| Crystal | Space group | Method | Bulk modulus [GPa] | observed |
|---|---|---|---|---|
| petzite Ag3AuTe2 | - | r2SCAN | 46 | bulk modulus 52 GPa (cubic petzite, powder, high-pressure XRD) |
| Rb2AgI3 | Pnma | r²SCAN+rVV10 | 15 | - |